We ran HSE06+D3 on C4H8N3O4P (P1) and found that its volume is 9.4 Å³/atom. Measurements on it find a volume of 9.61 Å³/atom (293 K, diffraction).